DFT results

## CaF2 in Fm-3m, -1.5% uniaxial strain along [111]
HSE results
computed lowest direct band-gap energy E_dir: 9.699 eV
lab value: unstrained CaF2 (Fm-3m): smallest direct gap = 12.1 eV (far-UV reflectance)

## Hf3Au in Pm-3n
r²SCAN results
DOS within ~0.4 eV of E_F: 0.875 states/eV per atom
maximum phonon frequency at Γ (simulation cell): 209.9 cm⁻¹

## In₂ZnHf in #12
HSE results
computed band-gap energy: 0.0 eV

## HfSnPtSe6 in Cm
MACE-MPA-0+D3(BJ) (machine-learned potential) results
frequency of the lowest Γ-point optical mode (negative values denote imaginary frequencies): 45.47 cm⁻¹

## K₃Cs₃BrCl₂I₃ in #8
GGA-PBEsol results
formation energy per atom: -1.8 eV atom⁻¹

## HfSi₂Ge₃N₈ in #12
SevenNet-l3i5 (machine-learned potential) results
compression modulus: 214 GPa

## Sc₂La₂Si₂N in #139
HSE results
remark: without LO-TO splitting
highest-frequency Γ mode without LO–TO splitting: 441 cm⁻¹

## CuNdSi in #194
HSE results
DOS within ~0.2 eV of E_F: 0.171 states/eV per atom
spin polarization P close to the Fermi level: 55.87 %
largest local spin magnetic moment μ_spin: 3.030 μ_B